[DFT-LDA] Fe9Ge [C2/m, monoclinic]: net moment = 2.04 μB per atom
[optB88-vdW] VRuAuZn [F-43m]: net moment = 0.36 μB per atom
[r²SCAN+rVV10] AcCuTeO6 [P312, trigonal], +3.6% shear strain between [11-20] and [0001]: net moment = 0.22 μB per atom
[r2SCAN meta-GGA] LiFeF6 [R-3, rhombohedral]: net moment = 0.38 μB per atom
[r2SCAN meta-GGA] KIrF6 [R-3m, rhombohedral]: net moment = 0.25 μB per atom
[DFT (PBEsol)] CrRh2 [C2/m, monoclinic]: net moment = 0.00 μB per atom
[DFT-LDA] Cr2Fe [Cmcm, orthorhombic]: net moment = 0.48 μB per atom
[r²SCAN+SOC] CrCoGe [P6_3/mmc, hexagonal]: net moment = 1.13 μB per atom
[WC] MoRuNiAl [F-43m, cubic], on the lattice of TiRuNiAl: net moment = 0.17 μB per atom
[HSE06 hybrid DFT] Sr2Pd2Mn2Si3Ge [C2, monoclinic]: net moment = 0.80 μB per atom
[HSE12] Fe3GaZn2 [P6/mmm] (remark: not the ground state): net moment = 0.00 μB per atom
[DFT (PBEsol)] TiNiGe [F-43m, cubic], on the lattice of TiNiSn: net moment = 0.00 μB per atom
[r2SCAN meta-GGA] Fe8Ga2AlZn [P-1, triclinic]: net moment = 1.62 μB per atom
[optB86b-vdW] Ba2IrNiO6 [Fm-3m, cubic]: net moment = 0.50 μB per atom
[r2SCAN meta-GGA] Ag3PdNi [P2/m, monoclinic], at 4 GPa: net moment = 0.13 μB per atom
[TPSS] L12 Fe3Ge: net moment = 1.60 μB per atom [lab value: saturation moment per atom 1.65 μB (cubic L1_2 (ε1), 0 K)]
[DFT-LDA] Nb2Mn3Ge [R-3m]: net moment = 0.46 μB per atom
[WC] CoRh2Au [I-4m2]: net moment = 0.78 μB per atom
[HSE06 hybrid DFT] hexagonal FeGe [P6/mmm, hexagonal]: net moment = 1.35 μB per atom [lab value: FeGe (cubic B20, P213): saturation moment per atom 0.5 μB]
[r2SCAN meta-GGA] L12 Ni3Fe [Pm-3m, cubic], -1% uniaxial strain along [110]: net moment = 1.32 μB per atom [lab value: unstrained Ni3Fe (Cu3Au type, Pm-3m): saturation moment per atom 1.2 μB (ordered, approximate)]
[HSE06 hybrid DFT] MnCo2Al [Fm-3m]: net moment = 1.82 μB per atom [lab value: saturation moment per atom 0.99 μB (polycrystal, 5 K, SQUID magnetometry)]
[HSE12] CdV2Te4 [C2/m, monoclinic], on the lattice of MgV2Te4: net moment = 0.57 μB per atom
[r²SCAN+rVV10] wolframite-type NiMoO4, -3% biaxial strain in the (001) plane, other dimensions held (remark: not the ground state): net moment = 0.33 μB per atom
[r2SCAN meta-GGA] GeCu2O4 [Fddd, orthorhombic], +1% biaxial strain in the (110) plane: net moment = 0.00 μB per atom
[MS-B86bl] GdIr2Ga2 [I4/mmm, tetragonal], -2% uniaxial strain along [001]: net moment = 1.45 μB per atom
[sX-LDA] Ba4FeCuO6 [C2/m, monoclinic] (remark: doubtful): net moment = 0.26 μB per atom
[r2SCAN meta-GGA] Ti3MnAu8 [Immm, orthorhombic]: net moment = 0.47 μB per atom
[MVS] L12 CrPd3 [Pm-3m] (remark: not the ground state): net moment = 0.84 μB per atom
[DFT-LDA] Rb2PdCuF6 [Fm-3m, cubic], on the lattice of Rb2PdAgF6: net moment = 0.00 μB per atom
[DFT (PBEsol)] LaMnCo2 [R-3m, rhombohedral]: net moment = 0.85 μB per atom
[DFT (PBEsol)] InNbCu4 [F-43m]: net moment = 0.25 μB per atom
[mBEEF] NiCoS2 [P-4m2, tetragonal], +1% uniaxial strain along [100]: net moment = 0.07 μB per atom